- inverse Heusler CoFe2Ge: WC magnetic moment 1.25 μ_B/atom [experimental value: saturation moment per atom = 1.35 μB (polycrystal, 5 K, SQUID magnetometry at 5 T)]
- B2MgMn2 [I4/mmm, no. 139]: HSE06 (remark: doubtful: it relaxed to a cell whose proportions differ from the given one's by over 8%) elastic constant C13 15.89 GPa, elastic constant C33 182.3 GPa, elastic constant C44 56.70 GPa, maximum local spin moment 3.845 μ_B, Poisson's ratio νH in the Hill approximation 0.205
- AtNdO [P4/nmm, no. 129]: rVV10+SOC magnetic moment 0.99 μ_B/atom
- GePdTe3 [C2/m, no. 12]: r²SCAN+rVV10 strong optical absorption onset E_onset at 10 μm⁻¹ 1.333 eV, reflectance R at λ = 589 nm 47.75 %, optical constant n at 589 nm 3.614, imaginary refractive index (589 nm) 2.526, optical constant n at 193 nm 1.566, imaginary refractive index (193 nm) 1.954
- Al6As5BP2 [Imm2, no. 44], ε_biax = -0.5% in the (001) plane: PBEsol theoretical minimum vertical band gap 0.573 eV
- Mo5NbW4 [P4/mmm, no. 123]: HSE06 theoretical energy band gap 0.00 eV
- Ir2W3Zr3 [Pmm2, no. 25]: r2SCAN enthalpy of formation -0.24 eV per atom
- As4MgO8 [P-1, no. 2]: PBEsol (remark: doubtful: it relaxed to a cell whose proportions differ from the given one's by over 8%) average volume per atom 14.0 Å³/atom
- Ag2Co3Cu2 [I4mm, no. 107]: LDA magnetic moment 0.68 μ_B/atom
- Cd5S2Se2Te [P-1, no. 2]: MACE-MPA-0 (machine-learned potential) average volume per atom 23.8 Å³/atom
- Pt3Se8Ta [C2/m, no. 12], external pressure of 4 GPa: r²SCAN+D3(BJ) N(E) within ~0.4 eV of EF 0.304 states/eV per atom
- Cd2NiO3 [P-3m1, no. 164], up-up-down-down magnetic structure: r2SCAN magnetic moment 0.00 μ_B/atom
- chalcopyrite AgGaS2 [I-42d], +0.8% biaxial strain in the (100) plane: GW (G0W0 from HSE06) theoretical energy band gap 2.56 eV [experimental value: unstrained AgGaS2 (chalcopyrite, I-42d): band gap = 2.64 eV (298 K, direct)]
- B2Al2P3Sb [Cm]: PBEsol enthalpy of formation -0.16 eV per atom
- AlCo3Mo2 [P4/mmm, no. 123]: r2SCAN average volume per atom 12.2 Å³/atom
- Ti4InO3 [P63/mmc]: AM05 (remark: doubtful: it includes the strain energy of another functional's geometry) enthalpy of formation -1.93 eV per atom
- ordered Mg0.25Zn0.75Se [C2/m, no. 12], at the lattice parameters of MgCd3Se4: HSE06 theoretical energy band gap 1.65 eV
- O4SnSr2 [P21/c, no. 14], uniaxially strained by +0.8% along [010]: SevenNet-0 (machine-learned potential) ΔE vs. the undeformed cell 0.353 meV per atom, uniaxial stress (tension positive) 0.794 GPa
- Ag2Al4CoTa [P4/mmm, no. 123]: PBEsol magnetic moment 0.21 μ_B/atom
- Hg3Se2Te2Zn [R3m, no. 160]: LDA (remark: without LO-TO splitting) highest phonon wavenumber at q = 0 (without LO–TO splitting) 213 1/cm
- AuKO8Se2 [P-1, no. 2]: PBE0 theoretical energy band gap 4.61 eV
- Co8TaY3 [R3m, no. 160]: LDA N(E) within ~0.4 eV of EF 1.386 states/eV per atom, maximum local spin moment 0.005 μ_B
- Cd3Mg2S6Zn [P2/m, no. 10], uniaxially strained by -3% along [001]: PBEsol average volume per atom 18.3 Å³/atom
- S2Se4W2Zr [P3m1, no. 156]: HSE06+D3(BJ) (remark: doubtful: it includes the strain energy of another functional's geometry) enthalpy of formation -0.85 eV per atom